DFT results

| formula | symmetry | system | functional | remark | result | experimental value |
|---|---|---|---|---|---|---|
| Ba3HfTi2O9 | #38 | - | r²SCAN | doubtful | hole effective mass (harmonic mean over directions) 1.445 m₀ | - |
| TaSe2 | - | isolated sheet | SevenNet-0 (machine-learned potential) | without LO-TO splitting | highest phonon wavenumber at q = 0 (without LO–TO splitting) 234 1/cm | - |
| Cd2Zn3S3Se2 | #160 | (0001) plane strained biaxially by +0.8% | WC | - | hole effective mass (harmonic mean over directions) 0.331 m₀ | - |
| BaFe2P2 | #139 | - | PBEsol | - | mean atomic volume 17.4 Å3/atom | volume = 18.35 Å³/atom (diffraction) |
| SnSi5 | #119 | constrained to the GeSi5 lattice | PET-OMat-S (machine-learned potential) | - | C44 56.14 GPa | - |
| Heusler FeCo2In | - | pressure: 6 GPa | PBE | - | total magnetic moment per atom 1.28 μB per atom | - |
| BaMg2Pb2 | P4/nmm | -0.75% biaxial strain in the (001) plane | AM05 | - | DOS within ~0.2 eV of EF 0.223 states/eV per atom | - |
| PbGeSSe | #26 | - | revPBE | - | hole effective mass (harmonic mean over directions) 0.802 m₀ | - |
| SnCd3Se2Te2 | P4mm | +3% biaxial strain in the (001) plane, other dimensions held | r²SCAN+rVV10 | - | computed Eg 0.00 eV | - |
| cubic perovskite CsCdF3 | Pm-3m | +2% biaxial strain in the (001) plane, other dimensions held | PBEsol | doubtful | hole effective mass (harmonic mean over directions) 0.994 m₀ | - |
| CrVSe2Te2 | #187 | (0001) plane strained biaxially by -3% | rev-vdW-DF2 | - | out-of-plane strain normal to (0001) 2.494 % | - |
| R8 Ge | - | - | Tersoff (force field) | - | mean atomic volume 20.9 Å3/atom | Ge (Fd-3m): volume = 22.64 Å³/atom (298 K, diffraction) |
| Na6CSe | #47 | - | PBE+D3 | doubtful: it includes the strain energy of another functional's geometry | formation enthalpy 0.13 eV atom⁻¹ | - |
| cubic Laves phase MgCu2 | - | pressure: 10 GPa | r²SCAN | - | DOS within ~0.2 eV of EF 0.395 states/eV per atom | - |
| Nb2WMoSe8 | #25 | (010) plane strained biaxially by -0.5% | rev-vdW-DF2 | - | mean atomic volume 21.0 Å3/atom | - |
| Mo6PtAl | Pm-3 | - | PBEsol | - | formation enthalpy -0.20 eV atom⁻¹ | - |
| TaSnSe4 | - | isolated sheet | LDA | - | computed Eg 0.00 eV | - |
| Ge4S5Se2Te | Cm | - | PET-OMat-S (machine-learned potential) | - | lowest zone-center optical phonon frequency (negative if imaginary) 39.74 1/cm | - |
| BaSnHf2O6 | Pmm2 | - | HSE06@PBE | - | computed minimum direct band gap 4.232 eV | - |
| RuFeCS | Pmn21 | - | PBEsol | - | unit-cell parameter a 2.876 Å; lattice constant b 5.490 Å; length of lattice vector c 5.438 Å; density 7.775 g/cc; nearest-neighbor distance averaged over all atoms 2.108 Å | - |
| K2NbBiO6 | #225 | - | mBJ | - | computed Eg 1.12 eV | - |
| Ca3SbPO8 | #160 | constrained to the Ca3AsPO8 lattice | PBEsol | doubtful | hole effective mass (harmonic mean over directions) 2.008 m₀ | - |
| rock-salt NbC | Fm-3m | - | PET-MAD-S 1.6 (machine-learned potential) | - | Voigt–Reuss–Hill shear modulus 104.5 GPa; isotropic Young's modulus in the Voigt–Reuss–Hill (VRH) scheme 269.5 GPa; C11 495.4 GPa; C12 71.99 GPa; C44 62.39 GPa | shear modulus = 188 GPa (B1, 300 K), Young's modulus = 580 GPa, C11 = 620 GPa (rock salt, single crystal), C12 = 200 GPa (rock salt, single crystal), C44 = 150 GPa (rock salt, single crystal) |
| FeCo2 | #12 | (001) plane strained biaxially by +1.5% | MEAM (force field) | - | strain energy per atom 7.802 meV atom⁻¹; mean in-plane stress σ∥ (positive = tensile) 2.029 GPa | - |